Computed values

ZrS2 (zirconium(IV) sulfide) (space group P-3m1) was studied in HSE06@PBE, where its calculated band gap equals 1.62 eV. Experiment gives ZrS2 (P-3m1) a band gap of 1.68 eV (1T octahedral layered).

Within B3LYP, YN (yttrium mononitride) (space group P6_3/mmc) (started as wurtzite) is found to have a calculated band gap of 2.19 eV. Experimentally, YN (Fm-3m) has a band gap of 1.5 eV.

Within revPBE, Cr3FeAs4 (space group P2/m) is found to have a density of states within about 0.2 eV of the Fermi level of 0.615 states/eV per atom, a spin polarisation near the Fermi level of 12.09 % and a largest spin moment on one atom of 2.350 μB.

Within PBEsol, zincblende SnSi (-4.5% biaxial strain in the (111) plane, other dimensions held) is found to have a lowest optical phonon at the zone centre (negative if imaginary) of 374.6 cm⁻¹.